Computed values

According to r2SCAN + spin-orbit coupling, ZnInAlF6 [Imma] has a valence-band spin splitting Δv of 0.00 meV, a valence-band linear Rashba/Dresselhaus spin-splitting coefficient of 0.00 eV Å, a spin splitting of the conduction band of 0.00 meV and a k-linear conduction-band spin-splitting coefficient of 0.00 eV Å.

At the r2SCAN meta-GGA level, Ti6GeSi2 [P-62m, #189] shows a shear modulus of 85.5 GPa, a Young's modulus E of 214 GPa, a Poisson ratio of 0.25, a crystal density of 4.84 g/cm^3, a bulk modulus B of 144 GPa and a universal anisotropy factor AU of 0.24.

According to r2SCAN meta-GGA, Sc3Ta2WC6 [C2/m] has a single-crystal elastic constant C44 of 198 GPa, a single-crystal elastic constant C55 of 197 GPa, a single-crystal elastic constant C66 of 202 GPa, a single-crystal elastic constant C15 of -17.9 GPa, a single-crystal elastic constant C25 of 18.1 GPa and a single-crystal elastic constant C35 of 0.0 GPa.

At the r2SCAN meta-GGA level, TlLi4SbO6 [C2, #5] shows an enthalpy of formation of -1.75 eV/atom.

At the r2SCAN meta-GGA level, Fe3Pt4Ga [Pmmm] shows a Ga 4p orbital occupancy per atom of 2.4 and an occupied Ga 4p band centre relative to EF of -4.74 eV.

At the r2SCAN+U level, PuLiCs2I5 [Cmc21, #36] shows an enthalpy of formation of -1.60 eV/atom.

According to r2SCAN meta-GGA, U4C2N [R-3m, #166] has a mean atomic volume of 15.7 Å3/atom.

According to r2SCAN meta-GGA, AuNb4Ta3 [Pmmm, #47] has a reflectance at a wavelength of 450 nm of 52 %, a reflectance at a wavelength of 550 nm of 60 %, a reflectance at a wavelength of 633 nm of 62 % and a reflectance at a wavelength of 650 nm of 63 %.

According to r2SCAN meta-GGA, TiLiON [Pmmn, #59] has an average electron effective mass of 1.10 m0.

According to r2SCAN meta-GGA, CuPdHf4 [Cmmm, #65] has a shear modulus of 57.1 GPa, a Young's modulus E of 150 GPa, a Poisson ratio of 0.31, a crystal density of 12.9 g/cm^3, a bulk modulus B of 135 GPa and a universal anisotropy factor AU of 0.62.

At the r2SCAN meta-GGA level, In4Pt4Ba3 [Immm, #71] shows a DOS at EF of 0.37 per eV per atom.

According to r2SCAN meta-GGA, SnZnRu2 [Fm-3m, #225] has an absorption cross section per particle volume (C_abs/V) for a small sphere immersed in water, 400 to 700 nm of 17 μm²/μm³ and an absorption cross section per particle volume (C_abs/V) for a small sphere immersed in water, 700 to 1350 nm of 12 μm²/μm³.

According to r2SCAN meta-GGA, HfAg2CaF8 [Pmmm, #47] has a silver electric field gradient (Vzz) of -4.55 ×10²¹ V/m², a η of the EFG at Ag of 0.86, a calcium electric field gradient (Vzz) of -3.50 ×10²¹ V/m², a η of the EFG at Ca of 0.80, a Ca quadrupolar coupling magnitude of 3.45 MHz and a position of the highest-frequency peak in the calcium NQR spectrum of 0.689 MHz.

According to r2SCAN meta-GGA, In4ScY2La [R-3m, #166] has a partial DOS of La 5d states at EF per eV and La atom of 0.68, a partial DOS of La 4f states at EF per eV and La atom of 0.093, a partial DOS of Y 4d states at EF per eV and Y atom of 0.74, a partial DOS of Sc 3d states at EF per eV and Sc atom of 0.96, a partial DOS of In 5s states at EF per eV and In atom of 0.057 and a partial DOS of In 5p states at EF per eV and In atom of 0.24.

At the r2SCAN meta-GGA level, β-pentalithium aluminate shows an average volume of lithium atoms by Bader partitioning of 3.0 Å³, an average volume of aluminum atoms by Bader partitioning of 3.5 Å³ and an average volume of oxygen atoms by Bader partitioning of 18.4 Å³.

At the r2SCAN+rVV10 level, ZnLiBr3 [P21/m, #11] shows an effective mass of holes at an angle of 2° to [10−1] of 0.94 m0, an effective mass of holes at an angle of 11° to [101] of 4.9 m0 and a m*h,b of 5.4 m0.

At the r2SCAN meta-GGA level, CoY6S4 [Cmcm, #63] shows a d ln μ/d ln V of the magnetic moment μ of 1.14 and a bulk modulus B of 81.5 GPa.

At the r2SCAN meta-GGA level, rock-salt protactinium monocarbide shows an enthalpy of formation of -0.57 eV/atom.

At the r2SCAN meta-GGA level, low-temperature argyrodite SnAg8Se6 shows a conduction-band density-of-states effective mass of 0.089 m0, an effective DOS Nc (T = 300 K) of 6.7e+17 cm⁻³, an energy separation to the next conduction band of 0.84 eV, a mh of 2.0 m0, a mh* (DOS) of 3.4 m0 and a Nv at 300 K of 1.6e+20 cm⁻³.

At the r2SCAN meta-GGA level, gamma′-tetrairon nitride shows a d ln μ/d ln V of the magnetic moment μ of 0.54 and a bulk modulus B of 197 GPa. Experiment gives it a bulk modulus of 144.4 GPa (cubic, powder, 300 K, synchrotron XRD in diamond anvil cell).

At the r2SCAN meta-GGA level, Bi2AlTi4 [I4/mcm, #140] shows a single-crystal elastic constant C11 of 140 GPa, a single-crystal elastic constant C12 of 47.9 GPa, a single-crystal elastic constant C13 of 52.4 GPa, a single-crystal elastic constant C33 of 170 GPa, a single-crystal elastic constant C44 of 54.8 GPa and a single-crystal elastic constant C66 of 48.3 GPa.

According to r2SCAN + spin-orbit coupling, AuSCl [P-1] has a valence-band spin splitting Δv of 0.00 meV, a valence-band linear Rashba/Dresselhaus spin-splitting coefficient of 0.00 eV Å, a spin splitting of the conduction band of 0.00 meV and a k-linear conduction-band spin-splitting coefficient of 0.00 eV Å.

At the r2SCAN+rVV10 level, h-boron nitride [P63/mmc, #194] shows a B/G of 1.45, a speed of longitudinal sound waves of 10.9 km s⁻¹, a sound velocity vT (shear mode) of 6.56 km s⁻¹, an average speed of sound of 7.26 km s⁻¹, a characteristic Debye temperature Θ of 1045 K and a glass limit of κ_lat of 3.1 W/m-K. When it is measured, the longitudinal speed of sound is 5.03 km/s (hexagonal) and the Debye temperature is 598 K (hexagonal (hBN), calorimetric, two-dimensional Debye model (T^2 law), fit to low-temperature data, low-temperature specific heat). When BN (zinc blende, F-43m) is measured, the transverse speed of sound is 11200 m/s (orientational average, inelastic X-ray scattering).

According to r2SCAN+rVV10, SnCrS3 [R-3, #148] has a Bader partial charge averaged over Cr sites of 1.41 e, a Bader partial charge averaged over Sn sites of 1.35 e and a Bader partial charge averaged over S sites of -0.92 e.